DFT results

r2SCAN run on (3 1 0)-oriented Be₃MgS₆Zn₂ surface (Pna2₁, no. 33) finished: surface energy = 0.5 J/m2
r2SCAN run on N₆ScTa₃ (C2/m, no. 12), He interstitial (Heᵢ) finished: binding energy of one added He atom = -0.10 eV, volume that one added He atom takes up = -0.1 Å³, change of the cell's net moment with one He atom added = 0.00 μB
r2SCAN run on (0 0 1)-oriented Cu₅KSi₃ surface (Cmcm, no. 63) finished: surface energy = 0.8 J/m2
r2SCAN run on NiV2O6 (C2/m) (remark: the magnetic order is undecided) finished: magnetic moment = 0.2 μB/atom
r2SCAN run on Pt₈Rh₂Si₅ (I4/mmm, no. 139) finished: density = 13.95 g/cm³, energy above competing phases = -4 meV/atom, cohesive energy = 6.10 eV/atom, states at Fermi level = 0.23 per eV per atom
HSE06 run on Ruddlesden-Popper strontium orthotitanate finished: theoretical band gap = 3.6 eV [lab value: band gap = 3.5 eV (powder, UV-Vis against BaSO4)]
r2SCAN run on FeIr₄ (I4/m, no. 87) finished: formation energy = -0.1 eV/atom
r²SCAN+U run on Ba₃O₅V (I4/mcm, no. 140) (remark: the magnetic order is undecided) finished: largest atomic moment = 0.71 μB, magnetisation = 0.00 T, lead of parallel spins over the best other order = 0.0 meV per magnetic atom
r²SCAN+U+rVV10 run on Cu₅NO₅ (P1̄, no. 2) finished: theoretical least direct gap = 1.08 eV
the study of doping limits (r²SCAN+rVV10, against HSE06's band edges) run on Li₂MgSiTe₄ (I4̄2m, no. 121) finished: p-type doping limit above the valence-band top = 0.76 eV, n-type doping limit below the conduction-band bottom = 0.89 eV, lower doping limit = 0.76 eV
the study of a defect (r²SCAN+rVV10, along one configuration coordinate) run on OS₃Si (I4̄, no. 82), N dopant on an O site (N_{O}) finished: room-temperature width of the acceptor's emission band = 0.37 eV, defect's Huang-Rhys factor = 4.8
an estimate of Ce³⁺'s light (PBEsol ΔSCF and a learned potential's force constants, scaled to measurement) run on Li2LaAlO4 (P3121) finished: estimated energy of Ce³⁺'s 5d-4f emission = 2.68 eV
r2SCAN run on RhSbTe (Pnma, no. 62) finished: shear modulus = 39 GPa, Young's modulus = 102 GPa
r2SCAN run on Be₄S₅Zn (Cmc2₁, no. 36) finished: formation energy = -1.2 eV/atom
PBEsol run on BGe₁₅Nb₃₂ (Cm, no. 8) finished: density = 8.51 g/cm³, energy above competing phases = 21 meV/atom, states at Fermi level = 0.40 per eV per atom
r²SCAN+rVV10 run on KTi6Bi4Sb4 (P6/mmm) finished: formation energy = -0.5 eV/atom